Simulation summary

r²SCAN predicts that Mn(Cu) in Cu2TlTe2 (I4/mmm, no. 139) (1 out of 10) has a lattice constant a of 4.062 angstrom, a c-axis lattice parameter of 15.39 angstrom, a ⟨d_NN⟩ (dopant site, 8-fold coordination) of 2.807 angstrom and a volume change per atom of 1.670 %.

r²SCAN predicts that a (11-20) slab of CoNiCu (P3m1, no. 156) (thickness t = 3.7 Å) (remark: doubtful: it includes the strain energy of another functional's geometry) has a γ_surf of 2.22 J m-2.

GGA-PBEsol predicts that ordered In0.5Ga0.25Al0.25As (Cm, no. 8) has an isotropic shear modulus μ (Hill approximation) of 32.92 GPa, a Young's modulus (Voigt–Reuss–Hill average) of 84.05 GPa, a Poisson's ratio (Hill) of 0.276, a Vickers hardness (empirical model) of 4.971 GPa, a speed of sound (longitudinal, polycrystalline) of 4.554 km/s and a transverse acoustic velocity v_T in polycrystalline form of 2.531 km/s.

r²SCAN predicts that a (11-20) slab of Pb3SSeTe (P3m1, no. 156) (thickness t = 10.9 Å) has an ionization potential of 4.67 eV.

GGA-PBE gives a (11-20) slab of KTiSe2 (R3m, no. 160) (thickness t = 7.5 Å) a magnetic moment of 0.25 μB/atom.

PBE+D3(BJ) predicts that a 2D sheet of Hf2ZrSe4Te2 (C2/m, no. 12) (1L) has a work function φ of 4.90 eV.

LDA gives 2H-MoTe2 (P63/mmc) an effective mass of electrons of 0.48 m₀.

r²SCAN predicts that the (100) surface of CuGaO2 (Pna21) (8.0 Å film) has a calculated E_g^dir of 0.767 eV. Experimentally, bulk CuGaO2 (Pna21) has a band gap of 1.47 eV (powder, diffuse reflectance absorption edge).

r²SCAN+D3(BJ) gives a (1 0 0) slab of ordered Hf0.5Zr0.5O2 (Pmmn, no. 59) (thickness t = 7.2 Å) an electron affinity χ of 2.05 eV.

GGA-PBEsol gives ZrGeO4 (I-4m2) a lattice constant a of 3.814 angstrom, a c-axis lattice parameter of 10.24 angstrom, a ρ of 5.082 g/cm^3, an average nearest-neighbour interatomic distance of 1.933 angstrom and a shortest interatomic distance of 1.896 angstrom.

GGA-PBE predicts that ordered CrTa0.5Nb0.5O4 (Imm2, no. 44) has a calculated band gap of 0.95 eV.

rev-vdW-DF2 gives Mg(Si) (next to 3 C) in Si3C (R3m, no. 160) (1 out of 21) an electronic DOS in a window of about ±0.4 eV centered on the Fermi energy of 0.146 states/eV per atom.